Computed values

NiPt2Co [#166], (11-20)-oriented surface, d_slab = 12.0 Å by DFT-HSE06 -> work function 4.6 eV
SnC [P2/m] by DFT-HSE06 (remark: doubtful) -> calculated band gap 0.2 eV
GaRb4I5 [#79], (100)-oriented surface, d_slab = 11.2 Å by DFT (LDA) (remark: doubtful: it includes the strain energy of another functional's geometry) -> surface energy 0.2 J/m2
Hf5C4O [C2/m], P substituting for C (site 1 of 2), 1 in 12 by PET-OMAD-S (machine-learned potential) -> substitution energy 1.0 eV
AlB2-type scandium diboride [#191], Mo dopant on a Sc site (Mo(Sc)), site fraction 1/18 by MS1 (remark: doubtful: it includes the strain energy of another functional's geometry) -> substitution energy 0.2 eV
GaPd2Ba [#194] by DFT-PBEsol -> elastic constant C33 82.02 GPa, elastic constant C44 12.62 GPa, Poisson's ratio (Hill average) 0.345, longitudinal speed of sound in a polycrystal 3.390 km/s, transverse speed of sound in a polycrystal 1.651 km/s, elastic Debye temperature 194.5 K
InPdSr [#62], (001)-oriented surface, d_slab = 8.5 Å by DFT-HSE06 (remark: doubtful: it includes the strain energy of another functional's geometry) -> surface energy 0.8 J/m2
gallium monosulfide (GaS) [#166], Ta dopant on a Ga site (Ta(Ga)), site fraction 1/14 by HSE06+D3(BJ) -> calculated widest gap near the Fermi level 1.320 eV, calculated gap between filled and empty levels 1.320 eV, net spin moment of the cell 2 μB, largest spin moment on one atom 1.005 μB; vs experimental value: GaS (3-layer polytype, R-3m): band gap 2.55 eV (film, room-temperature photoluminescence)
PbZnTe2 [P3m1], sheet, 2 layers by HISS+SOC (remark: doubtful) -> ionization energy 5.5 eV
PdTl2Br2Cl4 [I4/mmm], (101) surface, 11.3 Å film by DFT-r2SCAN -> calculated smallest direct gap 1.109 eV
Mo3WTaN5 [#156], Nb dopant on a W site (Nb(W)), site fraction 1/4 by DFT (LDA) (remark: doubtful: it includes the strain energy of another functional's geometry) -> substitution energy -2.2 eV
beta-PtO2 [Pnnm], neutral O vacancy, 24-atom cell by HSEsol -> calculated widest gap near the Fermi level 1.212 eV, calculated gap between filled and empty levels 1.212 eV; vs experimental value: PtO2 (P-3m1): band gap 1.8 eV (nanostructure, quoted from Jin et al.)
CdSnPAs [P1], neutral P vacancy, 32-atom cell by OFR2 (remark: doubtful: the moment doesn't fit the electron count, so bands are partly filled on this k-mesh) -> net spin moment of the cell 0.770 μB, largest spin moment on one atom 0.096 μB
Zn5Ir2La5 [#12] by PET-OMat-S (machine-learned potential) -> shear modulus (Hill average) 12.93 GPa, Young's modulus (Hill average) 35.94 GPa, Poisson's ratio (Hill average) 0.390, longitudinal speed of sound in a polycrystal 3.041 km/s, transverse speed of sound in a polycrystal 1.293 km/s, elastic Debye temperature 148.5 K
burnt lime (CaO) [#194], (10-11)-oriented surface, d_slab = 8.3 Å by HISS -> calculated smallest direct gap 4.250 eV; vs experimental value: bulk CaO (Fm-3m): smallest direct gap 7.08 eV (assigned to Γ though others put the least direct gap at X, at an unstated temperature)
Pt2TaSi3, (010) slab, about 9 Å thick, orientation given in the ordered crystal's axes, with hafnium in place of the outermost tantalum by WC -> work function 3.9 eV
Ti2BN [#63], neutral vacant N site (Vac(N)), calculated in a cell of 32 atoms by DFT-r2SCAN -> density of states within about 0.4 eV of the Fermi level 0.399 states/eV per atom
CaLa2Ag6 [P6/mmm] by DFT-HSE06 -> formation energy -0.3 eV/atom
CuNaRbSb [#11] by DFT-PBEsol -> calculated band gap 0.2 eV
MnZrSrBaO6 [#216] by mBJ (remark: not the ground state) -> net magnetic moment 0.3 μB/atom
Ni2Mo [#139], (001)-oriented surface, d_slab = 10.7 Å by DFT-PBEsol -> surface energy 2.5 J/m2
Rh9TaPu2 [#164] by MS-PBEl (remark: doubtful: a missing or small moment may come from starting with too little spin, or none) -> density of states within about 0.4 eV of the Fermi level 2.600 states/eV per atom
VNbHf4Ge4 [#83] by optB88-vdW -> density of states within about 0.4 eV of the Fermi level 0.568 states/eV per atom
InTi2 [#139], vanadium dopant on a Ti site, site fraction 1/18 by PET-OMat-S (machine-learned potential) -> substitution energy 0.5 eV